r²SCAN+U gives trigonal SrInMoF6 [P-31c] a net spin moment of 0.3 μ_B/atom. r²SCAN+rVV10 predicts that monoclinic RbTlPu2Cl8 [P2/m] has a net spin moment of 0.0 μ_B/atom. r²SCAN predicts that Rb4CoH6 [Im-3m] has a λ at the reflectance dip of 690 nm and a reflectance at the local minimum of the reflection spectrum of 0.0 %. r²SCAN+U gives NiMn5(PO4)6 [R3] a Ni-site Vzz of 0.59 ×10²¹ V/m², an asymmetry parameter of the electric field gradient at Ni of 0.00, a magnitude of the Ni quadrupole coupling constant of 2.30 MHz and a position of the highest-frequency peak in the nickel NQR spectrum of 1.15 MHz. r²SCAN gives orthorhombic SrMg2TcN4 [Pmn21] an electron band mass of 2.60 m0. r²SCAN gives the 121Sb Mössbauer spectrum of rhombohedral Mn2PdCuSb2 [R3m] an average Mössbauer isomer shift (IS) referenced to InSb of 1.15 mm/s. r²SCAN shifted to the HSE06 gap gives monoclinic Rb3HoEr2O6 [C2/m] a n(589 nm, E ⊥ ab) of 1.81, a refractive index at 589 nm for light polarized along b of 1.87 and an index of refraction for a-polarized light (589 nm) of 1.87. r²SCAN+U shifted to the HSE06 gap gives tetragonal GaCrIrO6 [P42nm] a long-wavelength index of refraction of 3.91, a high-frequency dielectric constant of 15.3, a real part of the complex refractive index at 589 nm of 1.40, a birefringence in the long-wavelength limit of 0.014, a birefringence Δn at 589 nm of 0.788 and an E_onset (direct absorption, α = 1/μm) of 0.93 eV. In experiments on C18H10F6 (P-1), the volume is 10.45 Å³/atom (183 K, diffraction). r²SCAN+rVV10 predicts that triclinic C18H10F6 [P-1] has a mean atomic volume of 10 Å3/atom. r²SCAN predicts that AuNbS2 [P63/mmc] has an interband threshold energy Eib of 0.75 eV, an αs (opaque sample) of 59 %, a VLT (10 nm film) of 36 %, a hyperbolic window width of 0.00 eV and an interband ε2 averaged over 800–2500 nm of 5.7. r²SCAN+rVV10 gives monoclinic MgIn2Bi2 [Cm] a reflectivity at 450 nm of 64 %, a reflectivity at 550 nm of 65 %, a reflectivity at 633 nm of 63 % and a reflectivity at 650 nm of 63 %. r²SCAN+rVV10 predicts that hexagonal RaCaAs2 [P-6m2] has a Ra-site Vzz of -17.9 ×10²¹ V/m², an asymmetry parameter of the electric field gradient at Ra of 0.00, a Ca-site Vzz of -0.60 ×10²¹ V/m², an asymmetry parameter of the electric field gradient at Ca of 0.00, a magnitude of the Ca quadrupole coupling constant of 0.597 MHz and a position of the highest-frequency peak in the calcium NQR spectrum of 0.128 MHz. HSE06 predicts that monoclinic Ca2BiAlO6 [P21/c] has a calculated smallest direct gap of 3.35 eV, a calculated band gap including spin-orbit coupling of 3.25 eV and a calculated direct band gap with SOC of 3.38 eV. r²SCAN gives tetragonal NbPt9Zn2 [P4/mmm] an average Bader volume per Nb atom of 11.3 Å³, an average Bader volume per Pt atom of 16.6 Å³ and an average Bader volume per Zn atom of 10.0 Å³. HSE06 gives LaPrBr5 [P21/m] (remark: 4f levels left out) a calculated smallest direct gap of 1.07 eV. r²SCAN shifted to the HSE06 gap predicts that tetragonal Rb4Mg3H10 [I4/mmm] has a long-wavelength index of refraction of 1.78, a high-frequency dielectric constant of 3.15, a real part of the complex refractive index at 589 nm of 1.82, a birefringence in the long-wavelength limit of 0.003, a birefringence Δn at 589 nm of 0.003 and an Abbe's number of 24. HSE06 gives orthorhombic Ag2PuF6 [Immm] a calculated Eg of 2.7 eV. r²SCAN gives SrZnF6 [P-1] a depth of the opposite-spin VBM below the overall VBM of 0.23 eV and an opposite-spin conduction band edge above the CBM of 6.18 eV. r²SCAN gives cubic La6Pt13Al4 [Im-3m] an incompressibility of 137 GPa. r²SCAN+rVV10 gives orthorhombic SrPdBi3 [Pmn21] a modulus of rigidity (G) of 10.7 GPa, a Young's modulus of 30.2 GPa, a Poisson ratio of 0.41, a density of 9.21 g/cm3, a bulk modulus of 56.4 GPa and an AU of 1.0. r²SCAN predicts that rhombohedral CaZnAl [R-3m] has a partial DOS of Ca 3d states at EF per eV and Ca atom of 0.49, a partial DOS of Zn 3d states at EF per eV and Zn atom of 0.009 and a partial DOS of Al 3p states at EF per eV and Al atom of 0.34. r²SCAN predicts that tetragonal BaCa2Mg2 [P4/mbm] has an Im ε_inter at ħω = 0.5 eV of 88, an Im ε_inter at ħω = 0.75 eV of 44, an Im ε_inter at ħω = 1 eV of 26, an Im ε_inter at ħω = 1.25 eV of 19, an Im ε_inter at ħω = 1.5 eV of 12 and an Im ε_inter at ħω = 2 eV of 8.7. r²SCAN+U gives TlFe(SO4)2 [R-3] a mean atomic volume of 14 Å3/atom. r²SCAN predicts that tetragonal HfTiAs [P4/nmm] has a Re(ε) at 633 nm of 0.31 and an Im(ε) at 633 nm of 20. r²SCAN+rVV10 gives monoclinic K6SBr2Cl2 [C2/m] an average partial charge on potassium by Bader partitioning of 0.83 e, an average partial charge on sulfur by Bader partitioning of -1.53 e, an average partial charge on bromine by Bader partitioning of -0.85 e and an average partial charge on chlorine by Bader partitioning of -0.86 e. r²SCAN gives Na2RhH2F8 [C2/m] a Rh magnetic moment of 0.58 μ_B. r²SCAN predicts that tetragonal La2TiPt3Ge4 [P-4m2] has an Im ε_inter at ħω = 0.5 eV of 39, an Im ε_inter at ħω = 0.75 eV of 30, an Im ε_inter at ħω = 1 eV of 27, an Im ε_inter at ħω = 1.25 eV of 22, an Im ε_inter at ħω = 1.5 eV of 27 and an Im ε_inter at ħω = 2 eV of 19. r²SCAN+U+rVV10 gives orthorhombic LiTl2MnBr5 [Cmc21] a ΔHf of -1.2 eV per atom. r²SCAN predicts that orthorhombic TaGa2 [Cmcm] has a smallest gallium–gallium separation d_min of 2.63 angstrom and a nearest-neighbour Ta–Ga distance of 2.68 angstrom. r²SCAN predicts that monoclinic La3CuO6 [P2/m] has a n(La 5d) per atom summed over filled states of 1.2, a lanthanum 5d band centre (filled states only, valence band top at zero) of -2.17 eV, a n(La 4f) per atom summed over filled states of 0.2, a lanthanum 4f band centre (filled states only, valence band top at zero) of -1.20 eV, a n(Cu 3d) per atom summed over filled states of 9.0 and a copper 3d band centre (filled states only, valence band top at zero) of -3.01 eV. r²SCAN predicts that Sr2HfIrO6 [Fm-3m] has a reflectivity at 450 nm of 15 %, a reflectivity at 550 nm of 12 %, a reflectivity at 633 nm of 10 % and a reflectivity at 650 nm of 10 %. r²SCAN predicts that orthorhombic Rb2Ni2PdS4 [Fmmm] has a magnitude of the Ni quadrupole coupling constant of 47.4 MHz, a position of the highest-frequency peak in the nickel NQR spectrum of 24.5 MHz, a S-site Vzz of -2.31 ×10²¹ V/m², an asymmetry parameter of the electric field gradient at S of 0.92, a magnitude of the S quadrupole coupling constant of 3.88 MHz and a position of the highest-frequency peak in the sulfur NQR spectrum of 2.19 MHz.